{"compound": "HfVO4", "space_group": "P-4m2", "system": "at 20 GPa", "method": "PBE", "calculated band-gap energy [eV]": 0.0}
{"compound": "α-Bi", "method": "r²SCAN+rVV10", "remark": "doubtful", "density of states within about 0.2 eV of the Fermi energy [states/eV per atom]": 0.058}
{"compound": "IInMgSe2", "space_group": "#10", "method": "PBEsol", "calculated minimum vertical band gap [eV]": 0.780}
{"compound": "GeRu4Si", "space_group": "#187", "method": "PBE", "lattice parameter a [Å]": 4.254, "cell parameter along the c axis [Å]": 5.300, "volumetric mass density [g/cm³]": 10.09, "mean distance to the closest neighbouring atom [Å]": 2.507}
{"compound": "Pb10S9Se", "space_group": "C2/m", "system": "+1.5% uniaxial strain along [001]", "method": "r2SCAN", "mean atomic volume [Å3/atom]": 27}
{"compound": "PbGeP2", "space_group": "P3m1", "system": "-3.6% biaxial strain in the (0001) plane", "method": "r²SCAN+D3(BJ)", "mean atomic volume [Å3/atom]": 25}
{"compound": "Hf2Nb3N5", "space_group": "I4/mmm", "method": "SCAN", "density of states within about 0.2 eV of the Fermi energy [states/eV per atom]": 0.389}
{"compound": "Ba2O6PbZr", "space_group": "#123", "method": "PBEsol", "formation energy per atom [eV/atom]": -2.6}
{"compound": "Ge2NiPd", "space_group": "#31", "system": "biaxial ε∥ = +0.75%, (001) plane", "method": "PBEsol", "mean atomic volume [Å3/atom]": 15}
{"compound": "Ag2AsClTl2", "space_group": "#31", "system": "uniaxial ε_[001] = +2%, ε⊥ = 0", "method": "PBE", "calculated band-gap energy [eV]": 0.0}
{"compound": "O5PbS2", "space_group": "#14", "system": "biaxial ε∥ = +1%, (001) plane", "method": "PBE", "remark": "doubtful", "effective mass of electrons [m₀]": 1.68}
{"compound": "MoS4W", "space_group": "#187", "system": "+0.5% uniaxial strain parallel to [0001]", "experiment": "unstrained MoS4W (alloy, P63/mmc): band gap 1.4 eV (photoluminescence at ambient conditions)", "method": "GFN1-xTB (tight binding)", "remark": "doubtful: it relaxed to a cell whose proportions differ from the given one's by over 8%", "calculated band-gap energy [eV]": 0.9}
{"compound": "famatinite Cu3S4Sb", "experiment": "volume 19.49 Å³/atom (diffraction)", "method": "MACE-MPA-0 (machine-learned potential)", "mean atomic volume [Å3/atom]": 20}
{"compound": "In3Pd8Sn", "space_group": "#187", "system": "12 GPa", "method": "r2SCAN", "density of states within about 0.4 eV of the Fermi energy [states/eV per atom]": 0.340}
{"compound": "AuCu3-type YTl3", "space_group": "Pm-3m", "experiment": "volume 25.71 Å³/atom (diffraction)", "method": "PBE", "mean atomic volume [Å3/atom]": 27}
{"compound": "rock-salt GaN", "space_group": "#225", "method": "MACE-MPA-0 (machine-learned potential)", "E − EWZ [meV per atom]": 505.7}
{"compound": "Hf3O8Ti", "space_group": "#38", "method": "GLLB-SC", "calculated band-gap energy [eV]": 4.9}
{"compound": "zinc-blende InP", "space_group": "F-43m", "system": "-1.5% biaxial strain in the (001) plane", "method": "LDA", "E(ε) − E(0) [meV per atom]": 3.396, "avg. in-plane stress (+ = tension) [GPa]": -1.478}
{"compound": "anti-Ruddlesden-Popper Ba4Sb2O", "space_group": "I4/mmm", "experiment": "a = 5.116, c = 17.946 Å (diffraction)", "method": "PBEsol", "volumetric mass density [g/cm³]": 5.382, "mean distance to the closest neighbouring atom [Å]": 3.000, "lattice parameter a [Å]": 5.251, "cell parameter along the c axis [Å]": 18.10, "mean first-shell distance at the Ba site [Å]": 2.778}
{"compound": "Pb5S4Se2Sn", "space_group": "#12", "method": "PBE", "calculated minimum vertical band gap [eV]": 0.286}
{"compound": "GaInSe2", "space_group": "#187", "method": "HSE06@PBE", "calculated band-gap energy [eV]": 1.1}
{"compound": "N5Nb3Ta2", "space_group": "#187", "system": "biaxial ε∥ = +1.2%, (0001) plane", "method": "PBEsol", "mean atomic volume [Å3/atom]": 11}
{"compound": "wurtzite BP", "space_group": "P63mc", "experiment": "BP (F-43m): smallest direct gap 4.25 eV (film, photo- and electroreflectance)", "method": "HSE06@PBE", "calculated minimum vertical band gap [eV]": 3.595}
{"compound": "In5NP4", "space_group": "#160", "method": "MACE-MPA-0 (machine-learned potential)", "lowest optical phonon frequency at Γ (imaginary shown as negative) [cm-1]": 38.24}